{"formula": "Mo₅Ta₃", "sg": "Fmmm, No. 69", "xc": "BEEF-vdW", "energy of formation [eV per atom]": -0.11}
{"formula": "AgAl₂Ga₄HgY₂", "sg": "C222, No. 21", "xc": "vdW-DF3-opt2", "density of states within about 0.4 eV of the Fermi level [states/eV per atom]": 0.306, "energy of mixing from YAgGa2Al and YHgGa2Al in the I-4m2 structure [meV/atom]": -7.042}
{"formula": "AuGaZr₂", "sg": "Pmmm, No. 47", "xc": "HSE", "transverse speed of sound in a polycrystal [km/s]": 2.398, "elastic Debye temperature [K]": 298.7}
{"formula": "C₂CoN₂S₂", "sg": "P-1, No. 2", "xc": "HSE", "hole mass (harmonic mean over directions) [m_e]": 1.349, "largest spin moment on one atom [μB]": 0.921, "experimental value": "C2CoN2S2 (C2/m): ordered moment = 3.02 μB (for Co, at 1.5 K, by neutron diffraction, on a powder)"}
{"formula": "Sc2TiSiC", "sg": "P4/mmm", "xc": "HSE", "energy of formation [eV per atom]": -0.71}
{"formula": "MgS₂Zn", "sg": "R-3m, No. 166", "xc": "RS-DDH", "calculated band gap [eV]": 3.42}
{"formula": "Cl₅CsRb₄", "sg": "Immm, No. 71", "xc": "HSE12s", "mean electron mass [electron masses]": 0.43}
{"formula": "Cd₃SeTe₅Zn₃", "sg": "P3m1, No. 156", "case": "uniaxial [0001] strain of +2%", "xc": "HSE", "remark": "without LO-TO splitting", "top optical phonon [cm⁻¹]": 212}
{"formula": "alpha-Sn", "case": "+1.5% (001) biaxial strain", "xc": "GGA-PBEsol", "mean lattice thermal conductivity at 300 K [W/(m K)]": 17.63, "lattice thermal conductivity across the c axis at 300 K [W/(m K)]": 18.54, "lattice thermal conductivity along the c axis at 300 K [W/(m K)]": 15.79, "mean lattice thermal conductivity at 300 K with a single isotope of each element [W/(m K)]": 18.46, "experimental value": "unstrained Sn (I41/amd): thermal conductivity = 62.2 W/(m K) (solid metal), thermal conductivity = 74 W/(m K) (in the basal plane, 300 K), thermal conductivity = 0.516 W/(cm K) (along c, 298.2 K)"}
{"formula": "Li2TaNbO4", "sg": "P-6m2", "case": "1 + 1 superlattice", "xc": "GGA-PBEsol", "density [g/cm³]": 7.755, "mean distance to the nearest neighbour [Å]": 2.110, "lattice constant a [Å]": 2.889, "lattice constant c [Å]": 10.42, "mean distance from Nb to its 6 nearest neighbours [Å]": 2.125, "mean distance from Ta to its 6 nearest neighbours [Å]": 2.133}
{"formula": "CoCrNb", "sg": "Imma, No. 74", "case": "at 3 GPa", "xc": "r2SCAN+rVV10", "density of states within about 0.2 eV of the Fermi level [states/eV per atom]": 1.225}
{"formula": "Ag₂Au₂BaCa", "sg": "P-3m1, No. 164", "case": "at 8 GPa", "xc": "SevenNet-l3i5 (machine-learned potential)", "volume [Å³ per atom]": 23.2}
{"formula": "GaRh₂V", "sg": "P4/mmm, No. 123", "xc": "optB88-vdW", "density of states within about 0.2 eV of the Fermi level [states/eV per atom]": 0.646, "mean Fermi velocity [10⁵ m/s]": 4.589}
{"formula": "B₃W₂", "sg": "Imm2, No. 44", "xc": "r²SCAN", "electron-phonon coupling constant λ": 0.447, "electrons' mean free path at 300 K [nm]": 8.856}
{"formula": "BaMg5P4", "sg": "P-3m1", "xc": "GGA-PBEsol", "mean electron mass [electron masses]": 0.41}
{"formula": "F₆SrZn₂", "sg": "P-31m, No. 162", "case": "uniaxial strain ∥ [1-100]: +2%, transverse dimensions constant", "xc": "GGA-PBEsol", "static permittivity": 7.9}